{"formula": "tetragonal yttrium disilicide", "expt.": "YSi2 (phase not stated): band gap = 0 eV (metallic, no gap)", "xc": "r²SCAN+rVV10", "calculated VBM–CBM gap [eV]": 0.00}
{"formula": "Co8Pd", "sg": "I4/mmm, #139", "case": "Ta as a dilute alloying solute", "xc": "DFT-r2SCAN", "dilute heat of solution of Ta [eV]": 0.16, "ΔH_sol(Ta) at saturation [eV]": 2.82, "change in crystal volume on incorporating a single tantalum impurity [Å³]": 0.9}
{"formula": "BaSiO3", "sg": "P212121", "xc": "DFT-r2SCAN", "mean atomic volume [Å^3/atom]": 16.1}
{"formula": "ordered Cd0.25Zn0.75O", "sg": "P3m1, #156", "xc": "DFT-HSE06", "minimum vertical separation between the two lowest conduction bands near the CBM (HSE06, up to 5 eV) [eV]": 2.36}
{"formula": "CCr2Si2Y", "sg": "P4/mmm, #123", "xc": "DFT-r2SCAN", "magnetization M [μB/atom]": 0.00}
{"formula": "orthorhombic barium hydride", "expt.": "volume = 18.54 Å³/atom (diffraction)", "xc": "DFT-r2SCAN", "mean atomic volume [Å^3/atom]": 18.5}
{"formula": "N5Sc6", "sg": "C2/m, #12", "case": "slab: large", "xc": "DFT-r2SCAN", "O adsorption energy (r2SCAN) [eV]": -4.247}
{"formula": "In2Pd2Y(100) surface", "sg": "P21/m, #11", "xc": "DFT-r2SCAN", "remark": "perhaps lowered by a distortion", "E_surf [J m-2]": 1.09}
{"formula": "Sr3Rh2Sb2", "sg": "Pbcm", "xc": "r²SCAN+rVV10", "mean atomic volume [Å^3/atom]": 26.2}
{"formula": "silicon monoselenide", "sg": "Pmna, #53", "xc": "r²SCAN+rVV10", "E_f [eV per atom]": -0.31}
{"formula": "Tl3ErSe3", "sg": "P21/m", "case": "(100) surface", "xc": "DFT-r2SCAN", "E_surf [J m-2]": 0.12}
{"formula": "F10Mn3Rb4", "sg": "I4/mmm, #139", "xc": "r²SCAN+U", "magnetization M [μB/atom]": 0.00}
{"formula": "Ge2MgNiO6", "sg": "C2/c, #15", "xc": "r²SCAN+U", "mean atomic volume [Å^3/atom]": 10.8}
{"formula": "Bi2Sr(131) surface", "sg": "Cmcm, #63", "xc": "r²SCAN+rVV10", "E_surf [J m-2]": 0.58}
{"formula": "LaN2Ti", "sg": "P4/nmm, #129", "xc": "DFT-r2SCAN", "mean atomic volume [Å^3/atom]": 14.4}
{"formula": "AuBa2InO4", "sg": "P4/mmm, #123", "xc": "G0W0@r²SCAN", "calculated G0W0 band gap [eV]": 3.23}
{"formula": "tetradymite-type Sb2SeTe2", "case": "scheme: MBD-FI, parts: layers", "xc": "HSE06+TS (on r²SCAN+rVV10's structures)", "interlayer binding energy at the HSE06+TS level [meV Å⁻²]": 16.5}
{"formula": "TiTaMo", "sg": "C2/m", "case": "(11-2) surface", "xc": "DFT-r2SCAN", "E_vac − E_F [eV]": 4.60}
{"formula": "Fe15P64W", "sg": "P1, #1", "xc": "DFT-HSE06", "calculated VBM–CBM gap [eV]": 1.00}
{"formula": "Pd5SeSr", "sg": "P4/mmm, #123", "xc": "DFT-r2SCAN", "theoretical density [g/cc]": 9.20, "E_hull (compound itself excluded from the hull) [meV/atom]": 334, "cohesive energy (E_coh) [eV per atom]": 3.89, "DOS at E_F [per eV per atom]": 0.35}
{"formula": "brownmillerite In2O5Sr2", "xc": "DFT-HSE06", "calculated VBM–CBM gap [eV]": 2.32}
{"formula": "Hf2Ni3Si", "sg": "P63/mmc", "xc": "a learned potential, on slabs that it relaxed and DFT didn't", "area-weighted surface energy of the Wulff shape (MLIP-relaxed slabs, no DFT relaxation) [J m-2]": 2.44, "surface area share of the dominant form in the equilibrium morphology (slabs relaxed by ML potential, not DFT) [%]": 21.2, "flatness of the Wulff construction from slabs optimized with a machine-learned interatomic potential and not with DFT": 1.01, "equilibrium morphology elongation (slabs optimised with an ML potential, not with DFT)": 1, "Wulff shape sphericity (MLIP-relaxed slabs, no DFT relaxation)": 0.99}
{"formula": "Ru2B3", "sg": "P63/mmc", "case": "(20-21) surface", "xc": "DFT (LDA)", "E_surf [J m-2]": 3.17}
{"formula": "Cu3Pd2(001) surface", "sg": "P4/mmm, #123", "xc": "DFT-r2SCAN", "E_surf [J m-2]": 1.84}
{"formula": "Hf3Zn3N", "sg": "Fd-3m", "case": "interstitial O", "xc": "DFT-r2SCAN", "binding energy of a single interstitial O atom [eV]": 5.04, "relaxation volume of one O interstitial [Å³]": 0.8, "change in the cell's net magnetic moment due to a single oxygen interstitial [μ_B]": 0.62}
{"formula": "Si2(CN2)N2", "sg": "Aea2", "xc": "DFT-r2SCAN", "mean atomic volume [Å^3/atom]": 13.2}
{"formula": "ilmenite-type zinc metagermanate", "xc": "DFT-HSE06", "magnetization M [μB/atom]": 0.00}
{"formula": "P3SbSn2Zn2", "sg": "C2, #5", "xc": "DFT-r2SCAN", "G [GPa]": 38, "Young's modulus E [GPa]": 96}
{"formula": "AgGaHg2S4", "sg": "I-42m, #121", "xc": "DFT-r2SCAN", "ε_∞ (r2SCAN)": 7.93}
{"formula": "neodymium arsenate", "sg": "I41/amd, #141", "xc": "r²SCAN+rVV10", "E_f [eV per atom]": -2.61}
{"formula": "ordered CdTe0.8S0.2", "sg": "R3m, #160", "xc": "QSGW", "E_g^dir (QSGW) [eV]": 1.70}
{"formula": "Hf2N4Ti3(10-13) surface", "sg": "P-3m1, #164", "xc": "r²SCAN+rVV10", "E_surf [J m-2]": 1.96}